Computed values

At the HSE level, H4K2Pt in I4/mmm shows a calculated band gap of 3.80 eV. According to PBE+U, Ag3As2MnO8 in C2/c has a net magnetic moment of 0.29 μB per atom. According to GGA-PBE, PbS2Sn in R-3m (remark: without LO-TO splitting) has a highest zone-center phonon frequency of 222 cm⁻¹. According to SCAN, WVS4 in P-6m2 (-2% biaxial strain in the (0001) plane) has a net magnetic moment of 0.16 μB per atom. At the GGA-PBEsol level, CNbSiTa in R3m (remark: doubtful: it includes the strain energy of another functional's geometry) shows a formation energy of -0.46 eV per atom. At the SCAN level, θ-Ni2Si in P63/mmc (remark: doubtful: it includes the strain energy of another functional's geometry) shows a formation energy of -0.52 eV per atom. In the lab, Ni2Si (anti-PbCl2 type, low-temperature form, Pnma) shows a formation enthalpy of -132 kJ/mol (298 K). At the GGA-PBE level, SnSiO4 in Pmma (at 4.5 GPa) shows a calculated smallest direct gap of 2.426 eV. At the PBE+D3(BJ) level, CaMg in R-3m (R-3m order) shows a density of states within about 0.4 eV of the Fermi level of 0.905 states/eV per atom. According to HSE06@PBE, NaAg2PS4 in I-42m (-3.6% uniaxial strain along [001], other dimensions held) has a calculated smallest direct gap of 3.324 eV. According to GGA-PBEsol, SnS (tin monosulfide) in Pnma (+2% uniaxial strain along [001], other dimensions held) has a calculated smallest direct gap of 0.734 eV. Measurements on unstrained SnS (alpha-SnS, orthorhombic Pnma) find a smallest direct gap of 1.3 eV (single crystal, 300 K, spectroscopic ellipsometry). According to GGA-PBEsol, PbTi2SiO8 in P3m1 (at 3 GPa) has a change in volume of -2.993 %. At the vdW-DF2 level, MgPbSe2 in P3m1 shows a lowest optical phonon at the zone centre (negative if imaginary) of 33.67 cm⁻¹.